DFT results

We ran MS2 on NbSi₇C₈ (space group P3m1) and found that its density of electronic states g(E) within roughly 0.4 eV on either side of the Fermi level is 0.122 states/eV per atom.
We ran PBE+D3(BJ) on CaCdBr₄ (space group P2/m) and found that its average distance from the Br site to its 3 nearest neighbors is 2.847 Å.
When cubic Cs₃Sb (space group Fm3̄m) (P = 1.5 GPa) is calculated with GGA-PBEsol, the directionally averaged hole effective mass (harmonic mean) is 0.558 m_e.
When MgSn₃O₄ (space group P4mm) is calculated with PBE+D3(BJ) (remark: without LO-TO splitting), the ω_max(Γ) is 628 cm-1.
We ran HSE on ordered Si₀.₂₅Ge₀.₇₅ (space group P3m1) and found that its computed Eg^dir is 0.527 eV.
When Pt₃Cd₃Sn₂ (space group Pm) is calculated with GGA-PBE (remark: doubtful: it includes the strain energy of another functional's geometry), the enthalpy of formation is -0.27 eV per atom.
When PtReSe₂Te₂ (space group Pm) is calculated with TPSS (remark: doubtful: it includes the strain energy of another functional's geometry), the enthalpy of formation is -0.04 eV per atom.
We ran AM05 on 3R-NbSe₂ and found that its density of electronic states g(E) within roughly 0.2 eV on either side of the Fermi level is 0.850 states/eV per atom and its average band velocity magnitude at EF is 2.701 10⁵ m/s.
When Ni₂Cu (space group P3̄m1) is calculated with EAM (force field), the cell volume per atom is 11.3 Å^3/atom.
We ran PET-OMAD-S (machine-learned potential) on InGaAlP₃ (space group P3m1) ((112̄0) plane strained biaxially by +1.5%) and found that its cell volume per atom is 22.4 Å^3/atom.
We ran GGA-PBE on Cs₂PdI₂F₄ (space group C2/m) (remark: doubtful: the cell may not be fully relaxed) and found that its cell volume per atom is 32.0 Å^3/atom.
We ran PET-OMAD-S (machine-learned potential) on ordered LiTa₀.₅Nb₀.₅O₃ (space group R3) (shear strain of +1.5% between the [11̄00] and [112̄0] directions) and found that its strain energy Es is 0.567 meV per atom and its shear stress σs is 1.192 GPa.
We ran PET-MAD-S 1.6 (machine-learned potential) on ordered Cd₀.₅Hg₀.₅Se₀.₅Te₀.₅ (space group P3m1) and found that its enthalpy of formation is -0.42 eV per atom.
When Zr₂HfCN₂ (space group P3m1) is calculated with GGA-PBEsol, the density of electronic states g(E) within roughly 0.2 eV on either side of the Fermi level is 0.283 states/eV per atom.
We ran r²SCAN on Ta₂NbN₃ (space group P6̄2m) and found that its density of electronic states g(E) within roughly 0.2 eV on either side of the Fermi level is 0.107 states/eV per atom.
We ran PET-OMat-S (machine-learned potential) on ZrTiSi2 (space group Pmmm) (remark: without LO-TO splitting) and found that its ω_max(Γ) is 372 cm-1.
We ran PET-OMAD-S (machine-learned potential) on a sheet of SnGeSe4 (-2.4% biaxial strain in its plane) and found that its softest optical mode frequency at q = 0 (negative if unstable) is 63.10 cm-1.
When WAg (space group Pm-3m) is calculated with rev-vdW-DF2, the computed band gap is 0.00 eV.
We ran LDA on SnPbHf₂O₆ (space group Amm2) and found that its directionally averaged hole effective mass (harmonic mean) is 0.541 m_e.
When a sheet of PbBi2Te4 is calculated with GGA-PBEsol, the length of lattice vector a is 4.393 Å, the nearest-neighbor distance averaged over all atoms is 3.107 Å and the thickness d from the bottommost to the topmost atom is 11.26 Å.
When zinc blende ZnS ((001) plane strained biaxially by +1.5%) is calculated with PET-OMat-S (machine-learned potential), the strain energy Es is 2.504 meV per atom and the direction-averaged in-plane stress σip (positive for tension) is 1.328 GPa.
In the lab, AlN (wurtzite, P63mc) shows a band gap of 6.2 eV (298 K). We ran GGA-PBE on AlN (space group P6̄m2) and found that its computed band gap is 0.16 eV.
As measured, unstrained SiO2 (P42/mnm) has a highest zone-centre phonon of 966.2 cm⁻¹ (Raman). We ran Tersoff (force field) on SiO₂ (space group Fd3̄m) ((111) plane strained biaxially by +0.5%) (remark: without LO-TO splitting) and found that its ω_max(Γ) is 1233 cm-1.
In the lab, ZnTe (zincblende, F-43m) at ambient pressure shows an electronic permittivity of 7.3 and a refractive index of 2.8 (at 1030 nm). When wurtzite ZnTe (space group P63mc) (at 2 GPa) is calculated with GGA-PBEsol, the softest optical mode frequency at q = 0 (negative if unstable) is 35.70 cm-1, the ⟨ε∞⟩ is 8.750 and the directionally averaged long-wavelength refractive index is 2.958.